Ni6CuAl5 in C2/m
functional: TM
density of states within about 0.4 eV of the Fermi level: 0.532 states/eV per atom

Cd5STe3Se in Pm
functional: PET-OMat-S (machine-learned potential)
shear modulus (Hill average): 14.07 GPa
Young's modulus (Hill average): 37.62 GPa
highest zone-centre vibration of the computed cell: 250.5 cm⁻¹
energy of mixing from Cd5STe4 and Cd5SSe4 in the Cm structure: 6.182 meV/atom
Poisson's ratio (Hill average): 0.337
longitudinal speed of sound in a polycrystal: 3.278 km/s

GeSb<sub>3</sub> in R-3m, No. 166
functional: r2SCAN
formation energy: 0.11 eV/atom

LaAl<sub>3</sub>O<sub>6</sub> (001) surface in C2/c, No. 15, thickness t = 10.9 Å
functional: HSE06
surface energy: 1.59 J/m2

Sn<sub>2</sub>Ge<sub>2</sub>STe<sub>3</sub> in Pm, No. 6, neutral germanium on the tin site (GeSn) (2-fold site), 32-atom cell, μ<sub>i</sub> = μ<sub>i</sub>(pure element)
functional: optB86b-vdW
remark: doubtful: it includes the strain energy of another functional's geometry
formation energy: 0.55 eV

Nb3Te in Pm-3n, Sc substituting for Nb, 1 in 24
functional: r2SCAN-L
remark: doubtful: it includes the strain energy of another functional's geometry
substitution energy: -0.20 eV

SnAg2InBi in P3m1
functional: PET-MAD-S 1.6 (machine-learned potential)
volume: 25.4 Å³/atom

IrSn in P-3m1, No. 164, zirconium dopant on a tin site (ZrSn), 1-in-18 replacement
functional: HSE06
density of states within about 0.4 eV of the Fermi level: 0.309 states/eV per atom

InAl3As3Sb in Pm, Be substituting for Al (next to 4 As), 1 in 12
functional: r2SCAN
substitution energy: 1.31 eV

PtSbAs (001) surface in P2<sub>1</sub>/c, No. 14, thickness t = 12.5 Å
functional: PBEsol
work function: 4.88 eV

YPd<sub>2</sub>ZnGa<sub>2</sub> in P-3m1, No. 164
functional: PBEsol
bulk modulus: 107 GPa

SrPdF6 in R-3, neutral F vacancy, 32-atom cell, from the pure elements
functional: SevenNet-0 (machine-learned potential)
formation energy: 2.15 eV

Ga<sub>2</sub>AlB<sub>2</sub>As<sub>5</sub> (11-20) surface in R3m, No. 160, thickness t = 7.5 Å
functional: r2SCAN
surface energy: 0.57 J/m2

Hf3C2N in P-3m1
functional: LDA
density of states within about 0.2 eV of the Fermi level: 0.161 states/eV per atom

CsTbS<sub>2</sub> in R-3m, No. 166
functional: SCAN+rVV10
largest spin moment on one atom: 5.855 μB

HfTiN<sub>2</sub>O in I4mm, No. 107, vanadium dopant on a titanium site, 1-in-5 replacement
functional: r2SCAN
substitution energy: 2.03 eV

Ba<sub>2</sub>Ca<sub>2</sub>SbBiS (100) surface in I4mm, No. 107, thickness t = 10.4 Å
functional: r2SCAN
ionization energy: 2.96 eV

MoN<sub>2</sub> in P-6m2, No. 187
functional: r2SCAN
lattice constant a: 2.906 Å
lattice constant c: 3.876 Å

TiNi2Si3 in I4/mmm, (101) surface, 11.0 Å film
functional: optPBE-vdW
remark: doubtful: it includes the strain energy of another functional's geometry
surface energy: 1.90 J/m2

HfV3In2C2 in P3m1, Ti substituting for V (site 3 of 3), 1 in 12
functional: mBEEF
remark: doubtful: it includes the strain energy of another functional's geometry
substitution energy: -0.84 eV

V<sub>5</sub>S<sub>4</sub> in I4/m, No. 87
functional: MACE-MPA-0 (machine-learned potential)
volume: 14.1 Å³/atom
experiment: volume 14.47 Å³/atom (diffraction)

CsC<sub>2</sub>O<sub>2</sub> in C2/m, No. 12, neutral cesium self-interstitial (Cs<sub>i</sub>), 40-atom cell, μ<sub>i</sub> = μ<sub>i</sub>(pure element)
functional: r2SCAN
formation energy: 1.07 eV

LaBi<sub>2</sub>Sb<sub>2</sub> (001) surface in Cmcm, No. 63, thickness t = 4.7 Å
functional: PBEsol
work function: 3.56 eV

CaZn in R-3m, No. 166, lithium dopant on a zinc site (LiZn), 1-in-14 replacement
functional: HSE06
substitution energy: 0.71 eV